Simulation summary

formula & symmetry & case & theory & remark & result & experimental value \\
\hline
MoSe2 (molybdenum diselenide) & - & 2D slab, biaxially strained in plane by +3% & PBE0@PBE & - & calculated band gap 2.5 eV & - \\
AlInPSb & Pmm2 & -1% axial strain in the [001] direction & DFT (LDA) & - & volume 26 Å³/atom & - \\
Ge4Hf2NbTa & Pmmm & (001) plane strained biaxially by -1.2% & DFT-PBEsol & - & lattice constant a 3.703 Å; lattice constant b 4.767 Å; lattice constant c 7.752 Å; density 11.18 g/cm³; mean distance to the nearest neighbour 2.664 Å; shortest distance from Ge to its first shell of neighbours 2.646 Å & - \\
Ga4N3As & P3m1 & - & PW91 & doubtful: it includes the strain energy of another functional's geometry & energy of formation -0.2 eV/atom & - \\
AlFe2Mo & Fm-3m & - & SevenNet-0 (machine-learned potential) & not the ground state; without LO-TO splitting & top optical phonon 314 cm-1 & - \\
Ge2Sc2Te5 & P-3m1 & (0001) plane strained biaxially by -1% & r2SCAN+rVV10 & - & hole mass (harmonic mean over directions) 0.643 m_e; energy relative to the unstrained cell 1.669 meV/atom; mean in-plane stress, positive in tension -0.952 GPa & - \\
O4PbSn3 & - & 2D slab, uniaxial strain of +0.8% in the sheet plane, transverse to the shortest primitive vector & DFT-PBEsol & doubtful & ionization energy 5.4 eV & - \\
HgPb4SeTe4 & R3m & - & GFN1-xTB (tight binding) & - & lowest optical phonon at the zone centre (negative if imaginary) 44.18 cm⁻¹ & - \\
HfZrO4 (HZO) & P-4m2 & (001) plane strained biaxially by +1% & WC & - & energy relative to the unstrained cell 4.008 meV/atom; mean in-plane stress, positive in tension 5.757 GPa & - \\
alpha-H2LiN & I-4 & - & GLLB-SC & - & calculated smallest direct gap 6.599 eV & - \\
defect chalcopyrite Al2HgSe4 & - & (110) plane strained biaxially by -1.5% & DFT-PBEsol & - & volume 25 Å³/atom & unstrained Al2HgSe4 (I-4): volume = 24.99 Å³/atom (diffraction) \\
As2PbSi & R3m & - & rev-vdW-DF2 & - & lowest optical phonon at the zone centre (negative if imaginary) 38.67 cm⁻¹ & - \\
Se8Ti2VZr & P-3m1 & - & rVV10 & - & density of states within about 0.4 eV of the Fermi level 0.434 states/eV per atom; spin polarisation near the Fermi level 35.51 %; largest spin moment on one atom 1.185 μB & - \\
CsPrV2O7 & Pmc21 & - & PBE+U & - & energy of formation -2.7 eV/atom & - \\
rhombohedral cesium germanium trichloride & - & lattice fixed to that of CsGeBr3 & PET-OMAD-S (machine-learned potential) & - & bulk modulus 5 GPa & - \\
Al2CoTi & P3m1 & - & EAM (force field) & doubtful: it relaxed to a cell whose proportions differ from the given one's by over 8% & lowest optical phonon at the zone centre (negative if imaginary) 80.47 cm⁻¹ & - \\
SnTiC2 & R-3m & - & DFT-PBE & - & calculated band gap 0.0 eV & - \\
Ge2SbScTe5 & P3m1 & - & DFT-PBEsol & doubtful & mean electron mass 0.25 m_e & - \\
In2Ga2AlP5 & R3m & -2.4% biaxial strain in the (0001) plane & DFT-PBEsol & - & volume 21 Å³/atom & - \\
Ac2ZnSn & Fm-3m & - & PET-OMat-S (machine-learned potential) & - & energy of formation -0.5 eV/atom & - \\
Ba2CaO9Ti3 & Cmm2 & - & DFT-PBEsol & doubtful & hole mass (harmonic mean over directions) 1.210 m_e & - \\
B6N5P & R32 & pressure: 1 GPa & GFN1-xTB (tight binding) & doubtful & hole mass (harmonic mean over directions) 0.698 m_e & - \\
InN2Sc & R-3m & - & HSEsol & - & calculated band gap 3.1 eV & - \\
CGe3 & P6_3mc & - & DFT-r2SCAN & - & volume 17 Å³/atom & - \\